We ran GGA-PBEsol on orthorhombic intermetallic MnZn2 [Pmn2_1, #31] and found that its volume is 13 Å3/atom.
When monoclinic copper zinc silicide (Cu2ZnSi2) [C2/m, #12] (-2% biaxial strain parallel to (001)) is calculated with HSEsol, the volume is 14 Å3/atom.
When FeCo3Au3 [Cm] (+1.5% uniaxial strain along [100]) is calculated with EAM (force field), the volume is 14 Å3/atom.
When cubic intermetallic Pd3Mg7 [Im-3m, #229] is calculated with PET-OMat-S (machine-learned potential), the volume is 20 Å3/atom.
We ran PET-MAD-S 1.6 (machine-learned potential) on orthorhombic francium potassium bromide (Fr3KBr4) [Cmmm, #65] (under uniaxial strain of +1.5% in the [010] direction) (remark: doubtful: it relaxed to a cell whose proportions differ from the given one's by over 8%) and found that its volume is 48 Å3/atom.
We ran MACE-MPA-0 (machine-learned potential) on TaTi2Cr4Mo [Pmmm] and found that its volume is 14 Å3/atom.
We ran GGA-PBEsol on tetragonal Sn3SeTe2 [I4/mmm, #139] and found that its volume is 30 Å3/atom.
When tetragonal intermetallic MnAu5Ag2 [I4/mmm, #139] is calculated with GGA-PBEsol, the volume is 17 Å3/atom.
We ran r²SCAN on simple hexagonal germanium and found that its volume is 19 Å3/atom. Experimentally, Ge (Fd-3m) has a volume of 22.64 Å³/atom (298 K, diffraction).
When hexagonal titanium tantalum carbide (Ti2TaC) [P6_3/mmc, #194] (at a pressure of 10 GPa) is calculated with HSE03, the volume is 14 Å3/atom.
When tetragonal yttrium digermanate is calculated with r²SCAN, the volume is 13 Å3/atom. Measurements on it find a volume of 13.02 Å³/atom (diffraction).
When tetragonal cadmium mercury magnesium telluride (CdHgMgTe3) [I4mm, #107] (at a pressure of 1 GPa) is calculated with GGA-PBEsol, the volume is 26 Å3/atom.
When Li2SiWO6 [R3] is calculated with GGA-PBEsol, the volume is 10 Å3/atom.
We ran PET-OMat-S (machine-learned potential) on monoclinic ordered Ba0.5Sr0.5Mg2O3 [C2/m, #12] and found that its volume is 13 Å3/atom.
We ran HSE on tetragonal perovskite strontium hafnium oxide (under uniaxial strain of -0.75% in the [110] direction) and found that its volume is 13 Å3/atom.
We ran PBE+U on tetragonal intermetallic EuIr4Rh4Co4 [I4/mmm, #139] and found that its volume is 15 Å3/atom.